Computed values

With GGA-PBEsol, we obtain for BaSrZnGe (space group R3m) a wavenumber of the lowest-lying optical phonon at the Brillouin zone centre (negative if imaginary) of 63.75 1/cm.
Calculations on CaMg2PdPt (space group #63) with PET-MAD-S 1.6 (machine-learned potential) yield a wavenumber of the lowest-lying optical phonon at the Brillouin zone centre (negative if imaginary) of 56.55 1/cm.
Calculations on rock-salt GaN (space group #225) (-1% [001] uniaxial strain) with sX-LDA yield a calculated band gap of 1.56 eV. In experiments on unstrained GaN (wurtzite, P63mc), the band gap is 3.4 eV (optical).
With GGA-PBEsol, we obtain for MgCd2Zn5O8 (space group P3m1) (remark: doubtful: the gap is so narrow that the bands may be inverted) a me* of 0.10 m_e.
With GGA-PBEsol, we obtain for ordered Sn0.125Ge0.625Si0.25 (space group #35) (+3% (001) biaxial strain) a volume per atom of 24.2 A^3/atom.
With DD-RSH-CAM, we obtain for ordered Mg0.5Zn0.5BeS2 (space group #111) a calculated band gap of 4.90 eV.
Calculations on ScNiAl (space group #194) with TPSS yield a D(E) averaged from about 0.2 eV below to about 0.2 eV above EF of 0.562 states/eV per atom.
Calculations on ordered Ba0.25Sr0.75NiSi (space group #107) with r2SCAN+SOC yield a D(E) averaged from about 0.4 eV below to about 0.4 eV above EF of 0.649 states/eV per atom.
Calculations on MgTiN2 (space group #62) with HSE yield a calculated band gap of 1.66 eV.
Calculations on CdPbF6 (space group R-3) with DFT-LDA yield a mean high-frequency relative permittivity of 2.702, a long-wavelength refractive index n∞ averaged over polarisation directions of 1.644 and a signed birefringence (nε − nω) of 0.040.
With GLLB-SC, we obtain for ordered Mo0.75W0.25O3 (space group #8) (at 4 GPa) a calculated lowest direct band-gap energy E_dir of 2.641 eV.
With PET-MAD-S 1.6 (machine-learned potential), we obtain for MoO3 (space group #9) a wavenumber of the lowest-lying optical phonon at the Brillouin zone centre (negative if imaginary) of 92.18 1/cm.
With HSE, we obtain for CaVZnF6 (space group #149) (using the SrVZnF6 cell parameters) a calculated band gap of 2.76 eV.
Calculations on orthorhombic BaSi2 (space group Pnma) (+1.6% biaxial strain in the (010) plane, other dimensions held) with GW (G₀W₀@r2SCAN) yield a calculated band gap of 1.52 eV. Experimentally, unstrained BaSi2 (Pnma) has a band gap of 1.24 eV (diffuse reflectance).
Calculations on CsRbSr2As2 (space group P4mm) with GGA-PBEsol yield a single-crystal elastic constant C13 of 13.89 GPa, a single-crystal elastic constant C33 of 33.23 GPa, a single-crystal elastic constant C44 of 2.90 GPa, a VRH Poisson's ratio of 0.332, a longitudinal sound speed in the polycrystalline material of 2.726 km s⁻¹ and a vt (polycrystal) of 1.368 km s⁻¹.
Calculations on Ga2Al5P4Sb3 (space group #160) (+4.5% equibiaxial strain in (11-20), other strain components zero) with GGA-PBEsol (remark: without LO-TO splitting) yield a maximum zone-center phonon frequency (no LO-TO splitting) of 396 1/cm.
Calculations on CuAl (space group #67) with r²SCAN yield a calculated density of 5.712 g/cm3, an average nearest-neighbor distance of 2.534 angstrom, a cell length a of 5.478 angstrom, a lattice parameter b of 7.479 angstrom, a unit-cell edge length c of 5.139 angstrom and an avg. NN distance at the Cu site (12 neighbors) of 2.648 angstrom. As measured, CuAl (body-centered orthorhombic) has a density of 5.13 g/cm³.
With GGA-PBEsol, we obtain for MgYZnGe2 (space group #156) a bulk resistivity at room temperature of 18.1 micro-ohm cm.
Calculations on S (space group #67) with HSE06+D3 yield a wavenumber of the lowest-lying optical phonon at the Brillouin zone centre (negative if imaginary) of -37.15 1/cm.
With PET-OMat-S (machine-learned potential), we obtain for In2Ga4N3Sb3 (space group #156) a wavenumber of the lowest-lying optical phonon at the Brillouin zone centre (negative if imaginary) of 24.69 1/cm.
Calculations on Mn2C (space group #140) with DFT-LDA yield a magnetization M of 0.22 μ_B/atom.
Calculations on HfTaCoNi (space group #38) with SevenNet-0 (machine-learned potential) yield an enthalpy of formation of -0.38 eV per atom.
With GGA-PBEsol, we obtain for Li2TlAlSe4 (space group #82) an εs of 10.5.
With r²SCAN, we obtain for wurtzite AlAs (space group #186) (at 1 GPa) a calculated lowest direct band-gap energy E_dir of 2.337 eV. In experiments on AlAs (cubic, F-43m) at ambient pressure, the smallest direct gap is 2.95 eV.